Computed values

MACE-MPA-0 (machine-learned potential) predicts that LaCu2Si2 (space group #69) has an elastic stiffness c44 of 72.57 GPa, an isotropic Poisson ratio (VRH) of 0.236, a polycrystalline P-wave velocity of 5.451 km/s, a transverse acoustic velocity vT in polycrystalline form of 3.202 km/s and an elastic Debye temperature θD of 408.9 K. Experimentally, LaCu2Si2 (I4/mmm) has a Debye temperature of 410 K (polycrystal, calorimetric, low-temperature specific heat by thermal relaxation).

DFT-r2SCAN gives Cs2TlMnCl6 (space group #225) (remark: without LO-TO splitting) a maximum zone-center phonon frequency (no LO-TO splitting) of 242 cm-1.

SG4 gives a (110) film of Ir2CoGe4 (around 10 Å in thickness, indices relative to the ordered structure's axes, outermost Ge exchanged for Al) a vacuum work function of 4.40 eV.

DFT-r2SCAN gives the (101) surface of WMo4Si3 (space group #140) (4.4 Å thick) an average nearest-neighbor distance ⟨dNN⟩ of 2.523 Å, a vertical distance between the film's topmost and bottommost nuclei of 2.791 Å and a separation of the closest pair of atoms of 2.453 Å.

DFT-PBEsol predicts that Sr2OsH6 (space group #225) has a calculated bandgap of 2.36 eV.

PET-OMat-S (machine-learned potential) predicts that a neutral Si-on-Ru antisite in SrRuSi3 (space group I4mm) (25-atom cell, from the pure elements) has a formation enthalpy of 1.24 eV.

DFT-r2SCAN gives a neutral vacant carbon site (VC) (next to 1 Mo and 3 Si) in W2MoSiC4 (space group #156) (32-atom simulation cell) a N(E) within ~0.4 eV of EF of 0.456 states/eV per atom.

DFT-HSE06 predicts that La4PdPS2 (space group P2/m) has an atomic volume of 26.6 Å^3/atom.

DFT-HSE06 gives a neutral O vacancy (site 1 of 4) in MgCd3Zn2O6 (space group R3) (24-atom cell, from the pure elements) (remark: doubtful: it includes the strain energy of another functional's geometry) a formation enthalpy of 2.25 eV.

TPSSh predicts that MnAlGe (space group #107) has a calculated bandgap of 1.31 eV. As measured, MnAlGe (P4/nmm) has a band gap of 0 eV (metallic, no gap).

r2SCAN+SOC gives the (110) surface of La2ZnIn (space group #123) (8.0 Å thick) a calculated bandgap of 0.00 eV.

DFT-r2SCAN gives a neutral lithium-on-tantalum antisite defect (LiTa) in LiBa4Ta3O12 (space group #229) (vs. pure elements, 40 atoms/cell) (remark: doubtful) a formation enthalpy of 12.18 eV.

DD-PBE0 gives a neutral gallium-on-antimony antisite defect (GaSb) in Ga2AlPSb2 (space group #119) (30-atom simulation cell) (remark: doubtful) a M_tot per cell of 0.500 Bohr magnetons and a max. atomic spin moment ms of 0.061 Bohr magnetons.

DFT-PBEsol predicts that CrAu3 (space group #139) has a lattice parameter a of 4.070 Å and a unit-cell edge length c of 15.85 Å.

DFT (LDA) gives a copper-on-gold substitution (CuAu) in NiAu2In (space group #123) (site fraction 1/16) (remark: doubtful: it includes the strain energy of another functional's geometry) a substitution energy of 0.13 eV.

vdW-DF3-opt2 gives a sheet of ScSe2 (space group #2) (3-layer) an electron affinity of 4.87 eV.